[r2SCAN meta-GGA] triclinic F24Lu4Na7Rb5 (space group P1) (remark: without LO-TO splitting): highest phonon wavenumber at q = 0 (without LO–TO splitting) = 524 cm⁻¹
[r2SCAN+rVV10] Tl2C2O4 (space group P21/c) (remark: without LO-TO splitting): highest phonon wavenumber at q = 0 (without LO–TO splitting) = 1586 cm⁻¹
[DFT (PBEsol)] monoclinic O2Te (space group P21/c) (remark: without LO-TO splitting): highest phonon wavenumber at q = 0 (without LO–TO splitting) = 676 cm⁻¹ [measured: O2Te (P43212): highest zone-centre phonon = 786 cm⁻¹ (single crystal, 85 K, Raman scattering)]
[r2SCAN+D4] trigonal HgNbO3 (space group P-31m) (remark: without LO-TO splitting): highest phonon wavenumber at q = 0 (without LO–TO splitting) = 734 cm⁻¹